First-principles data

Sr3CuIrO6 [C2/c]; DFT (r2SCAN); dE_g/dP -1.8 meV/GPa; theoretical volume deformation potential of the band gap a$_{V}$ 0.20 eV; theoretical a$_{V}$ (lowest direct gap) 0.20 eV; relative change in magnetic moment per unit volumetric strain, (dM/M)/(dV/V) 0.24; B 110 GPa
tetragonal Cs$_{5}$AsP$_{4}$S$_{12}$ [P4$_{2}$/m, No. 84]; r2SCAN+rVV10; dE_g/dP -91.4 meV/GPa; theoretical volume deformation potential of the band gap a$_{V}$ 1.26 eV; theoretical a$_{V}$ (lowest direct gap) 1.46 eV; B 13.7 GPa
tetragonal Mg$_{3}$SnSe$_{4}$ [I$\bar{4}$2m, No. 121]; r2SCAN+rVV10; dE_g/dP -71.5 meV/GPa; theoretical volume deformation potential of the band gap a$_{V}$ 3.28 eV; theoretical a$_{V}$ (lowest direct gap) 1.47 eV; B 45.8 GPa
cubic Ni$_{6}$PdO$_{8}$ [Fm$\bar{3}$m, No. 225]; r2SCAN+U; dE_g/dP -10.6 meV/GPa; theoretical volume deformation potential of the band gap a$_{V}$ 1.91 eV; theoretical a$_{V}$ (lowest direct gap) 0.71 eV; relative change in magnetic moment per unit volumetric strain, (dM/M)/(dV/V) 0.12; B 180 GPa
monoclinic Ba$_{3}$Se$_{2}$S [C2/c, No. 15]; r2SCAN+rVV10; dE_g/dP -37.6 meV/GPa; theoretical volume deformation potential of the band gap a$_{V}$ 1.60 eV; theoretical a$_{V}$ (lowest direct gap) 2.04 eV; B 42.4 GPa
orthorhombic ZnGaAlO$_{4}$ [Imma, No. 74]; DFT (r2SCAN); dE_g/dP 36.6 meV/GPa; theoretical volume deformation potential of the band gap a$_{V}$ -7.49 eV; theoretical a$_{V}$ (lowest direct gap) -7.26 eV; B 205 GPa
monoclinic Ca$_{2}$RuIrO$_{6}$ [C2/m, No. 12]; DFT (r2SCAN); dE_g/dP -6.4 meV/GPa; theoretical volume deformation potential of the band gap a$_{V}$ 1.12 eV; theoretical a$_{V}$ (lowest direct gap) 0.48 eV; relative change in magnetic moment per unit volumetric strain, (dM/M)/(dV/V) 0.68; B 174 GPa
scheelite-type YAsO$_{4}$ [I4$_{1}$/a, No. 88]; DFT (r2SCAN); dE_g/dP 38.5 meV/GPa; theoretical volume deformation potential of the band gap a$_{V}$ -6.07 eV; theoretical a$_{V}$ (lowest direct gap) -6.07 eV; B 158 GPa [lab value: bulk modulus 149 GPa (powder, 295 K, synchrotron XRD in a diamond-anvil cell)]
gamma-Ti$_{3}$O$_{5}$; r2SCAN+U; dE_g/dP -19.1 meV/GPa; theoretical volume deformation potential of the band gap a$_{V}$ 3.62 eV; theoretical a$_{V}$ (lowest direct gap) 3.62 eV; relative change in magnetic moment per unit volumetric strain, (dM/M)/(dV/V) 0.05; B 190 GPa
orthorhombic YAgTeSe [Cmm2, No. 35]; r2SCAN+rVV10; dE_g/dP -18.0 meV/GPa; theoretical volume deformation potential of the band gap a$_{V}$ 0.97 eV; theoretical a$_{V}$ (lowest direct gap) 0.97 eV; B 53.6 GPa
Na2Zn2Si2O7 [Ama2]; DFT (r2SCAN); dE_g/dP 36.2 meV/GPa; theoretical volume deformation potential of the band gap a$_{V}$ -2.48 eV; theoretical a$_{V}$ (lowest direct gap) -2.61 eV; B 68.7 GPa
monoclinic BaMnP$_{2}$O$_{7}$ [P2$_{1}$/c, No. 14]; r2SCAN+U; dE_g/dP -14.7 meV/GPa; theoretical volume deformation potential of the band gap a$_{V}$ 0.87 eV; theoretical a$_{V}$ (lowest direct gap) 0.64 eV; relative change in magnetic moment per unit volumetric strain, (dM/M)/(dV/V) 0.02; B 59.0 GPa